Computed values

Compound, Symmetry, observed, Functional, Remark, ΔEf [eV per atom]
YScP2O8, I-4m2, -, DFT (LDA), -, -3.28
L12 hafnium trialuminide, -, "HfAl3 (I4/mmm): formation enthalpy -148 kJ/mol (give or take 0.021, at 300 K, by direct drop calorimetry)", DFT (PBE), -, -0.37
NbWMo2, Fm-3m, -, DFT (PBEsol), -, -0.11
Ag2CuIn, I-4m2, -, DFT (PBEsol), -, 0.01
InAg2Sb, P-6m2, -, DFT (PBE), -, 0.02
Ru2GeSi, P4/mmm, -, DFT (LDA), doubtful: it includes the strain energy of another functional's geometry, -0.48
CsCl-type TaMo, -, -, PET-OMat-S (machine-learned potential), -, -0.18
Ta2GeSi3, P4mm, -, DFT (PBEsol), -, -0.44
NbIr2Al, P4/mmm, -, PET-OMAD-S (machine-learned potential), -, -0.76
Na3Sc2InS6, C2/m, -, PET-OMAD-S (machine-learned potential), -, -1.48
SnCu2, I4/mmm, -, DFT (PBEsol), -, 0.06
O3-NaRhO2, R-3m, -, MACE-MPA-0 (machine-learned potential), -, -1.25
TaVGe, P3m1, -, DFT (LDA), -, 0.08
B2 TiOs, Pm-3m, -, DFT (PBEsol), -, -0.70
VTaNbC3, I4mm, -, PET-OMAD-S (machine-learned potential), -, -0.58
MgHgSeTe, R3m, -, DFT (r2SCAN), doubtful: it includes the strain energy of another functional's geometry, -0.74
Ti2Cd, I4/mmm, -, DFT (LDA), -, -0.12
Nb2CN, P3m1, -, PET-OMat-S (machine-learned potential), -, -0.35
AlB2-type niobium diboride, -, formation enthalpy -251 kJ/mol (298 K), DFT (r2SCAN), -, -0.76
CdSe (cadmium selenide), P63/mmc, "CdSe (α, P63mc): formation enthalpy -147.7 kJ/mol (298.15 K, second-law evaluation, Knudsen effusion vapour pressure)", DFT (PBE), -, -0.45
AgZn2, I4/mcm, -, DFT (PBE), -, 0.19
InAlSb2, P-4m2, -, PET-OMAD-S (machine-learned potential), -, -0.09
TiTaC2, P4/mmm, -, DFT (LDA), -, -0.87
GeSi5, I-4m2, -, DFT (PBE), -, 0.01
TaWN, P3m1, -, DFT (r2SCAN), -, -0.37
Cu2RhAg, P3m1, -, DFT (r2SCAN), -, 0.14
Nb3In, Pm-3n, -, PET-OMAD-S (machine-learned potential), -, -0.01
TiMo, Pm-3m, -, DFT (r2SCAN), -, -0.01
NbRe2, P-3m1, -, DFT (LDA), -, 0.01
NaZnGe, P4/nmm, -, DFT (PBEsol), -, -0.09
TiSi3C4, P3m1, -, SCAN, doubtful: it includes the strain energy of another functional's geometry, -0.26
AlB2-type ZrB2, P6/mmm, formation enthalpy -324 kJ/mol (298 K), MACE-MPA-0 (machine-learned potential), -, -1.00